1. ordered Mg$_{0.5}$Cd$_{0.5}$O [P$\bar{4}$m2, no. 115], copper atom occupying a magnesium lattice site, 1 in 8: DFT (PBEsol) M$_{tot}$ per cell 1 μ_B, largest local magnetic moment (spin contribution) 0.577 μ_B
2. CoAl [P$\bar{6}$m2, no. 187], (11$\bar{2}$0) facet, 8.1 Å film: DFT (PBE) (remark: doubtful: it includes the strain energy of another functional's geometry) surface energy γ 2.2 J/m²
3. GeSi$_5$ [I$\bar{4}$m2, no. 119], (100) facet, 3.9 Å film, hydrogen-capped: HSE06@PBE computed minimum direct energy gap 2.874 eV
4. InCa$_2$N [Cmcm, no. 63]: DFT (PBE) mean atomic volume 22 Å^3/atom; vs experimental value: volume 22.16 Å³/atom (diffraction)